Calculated properties

| formula | space group | system | theory | remark | result | observed |
|---|---|---|---|---|---|---|
| wurtzite mercury telluride | - | biaxial ε$_{∥}$ = -1.5%, (11$\bar{2}$0) plane | PBEsol | - | volume per atom 35 Å³ per atom | unstrained HgTe (F-43m): volume 33.70 Å³/atom (diffraction) |
| tetragonal La$_{4}$InSnPb$_{4}$ | P4/m | - | PBE | - | volume per atom 33 Å³ per atom | - |
| orthorhombic ZrMoN$_{2}$ | Pnnm | - | optB88-vdW | - | density of states within about 0.4 eV of the Fermi energy 0.449 states/eV per atom | - |
| monoclinic Li$_{2}$VFeS$_{4}$ | C2/m | - | SevenNet-0 (machine-learned potential) | - | bulk modulus 49 GPa | - |
| hexagonal Na$_{2}$ZnTaO$_{4}$ | P$\bar{6}$m2 | - | r2SCAN | - | volume per atom 14 Å³ per atom | - |
| hexagonal HfZr$_{5}$N$_{6}$ | P$\bar{6}$m2 | biaxial ε$_{∥}$ = +3.6%, (10$\bar{1}$0) plane | r2SCAN | - | unit-cell parameter c 17.03 Å; mass per unit volume 7.879 g cm⁻³; mean nearest-neighbour distance 2.274 Å; min. Hf–1NN distance 2.249 Å; maximum first-shell bond length around hafnium 2.334 Å; strain along the (10$\bar{1}$0) plane normal -1.815 % | - |
| tungsten ditelluride (WTe$_{2}$) | - | 2D form, -0.8% equibiaxial in-plane strain | PBEsol | - | frequency of the lowest Γ-point optical mode (negative values denote imaginary frequencies) 121.8 cm^-1 | - |
| rhombohedral cesium dichloroiodide (CsICl$_{2}$) | R$\bar{3}$m | - | PBEsol | without LO-TO splitting | top zone-centre optical mode 264 cm^-1 | - |